Computed values

Calculations on ScTc2As (Cmcm) with r2SCAN yield a mass density of 8.26 g/cm^3, an energy above the lowest-energy combination of other phases of 361 meV per atom, a cohesive energy E_c of 5.29 eV per atom and a DOS(E_F) of 0.65 per eV per atom.

With r²SCAN+U+rVV10, we obtain for AgFeBr4 (P-42c) a maximum atomic magnetic moment μ_max of 3.88 Bohr magnetons, a magnetization of 0.31 T and a FM stabilisation energy against the most favourable competing order of 2.5 meV per magnetic atom.

With r2SCAN, we obtain for MnNb4N5 (Pmm2) a mass density of 7.77 g/cm^3, an energy above the lowest-energy combination of other phases of 40 meV per atom, a cohesive energy E_c of 6.44 eV per atom and a DOS(E_F) of 0.17 per eV per atom.

With RPBE, we obtain for ordered Ba0.5Ca0.5Cl2 (C2/c) (compare: mixture) a RPBE equilibrium volume of 33.27 Å^3/atom and an energy of formation E_f at the RPBE level of -2.455 eV per atom.

With r²SCAN+U, we obtain for VClF (I41md) a mass density of 3.13 g/cm^3 and an energy above the lowest-energy combination of other phases of 110 meV per atom.

With r2SCAN, we obtain for Li4RuO4 (C2/m) an atomic volume of 10.2 Å^3/atom.

Calculations on TaON (Pca21) with r²SCAN+rVV10 yield an atomic volume of 10.3 Å^3/atom. In the lab, TaON (P21/c) shows a volume of 10.66 Å³/atom (diffraction).

Calculations on PbBi2O4 (P-1) with r²SCAN+rVV10 yield a ΔE_f of -1.27 eV per atom.